Simulation summary

crystal & space group & measured & method & result \\
\hline
MgBe2H6 & F222 & - & HSE06 & calculated E_g 6.13 eV \\
CoCa₄O₅ & R3̄m & - & r2SCAN & volume per atom 12.8 Å^3/atom \\
KVO3 & C2/m & KVO3 (orthorhombic, Pbcm): formation enthalpy = -1170 kJ/mol & r2SCAN & formation energy -2.50 eV atom⁻¹ \\
3R-silver nickel oxide & R3̄m & AgNiO2 (2H hexagonal, charge-ordered sqrt3 x sqrt3 cell, P6322): ordered moment = 1.522 μB (for Ni, 4 K, neutron powder diffraction) & r²SCAN+U & highest magnetic moment on any atom 1.26 Bohr magnetons; magnetization 0.25 T; absolute spin polarisation at the Fermi level 100 %; lowest energy among non-FM spin configurations, referenced to FM 21 meV per magnetic atom \\
layered lithium niobite & - & - & r2SCAN & calculated minimum direct band gap 1.95 eV \\
FeNiF₆ & Fm3̄m & - & r²SCAN+U & volume per atom 13.6 Å^3/atom \\
Si₂H₆ClF & Pc & - & r²SCAN+D4 & D_calc 1.33 g cm⁻³; decomposition energy ΔE_d (compound minus competing phases) 21 meV/atom \\
TlHgPt₂Rb & Pmmm & - & r2SCAN & magnetic moment 0.00 μ_B/atom \\
VLi₂S₂ & P3̄m1 & - & r2SCAN & volume per atom 15.4 Å^3/atom \\
FeMg₂O₃ & C2/m & - & r²SCAN+U & volume per atom 9.6 Å^3/atom \\
Pb₅Cs₄ & I4 & - & HSE06 & calculated minimum direct band gap 1.11 eV \\
Pd₂RbF₅ & Imma & - & r²SCAN+rVV10 & formation energy -1.88 eV atom⁻¹ \\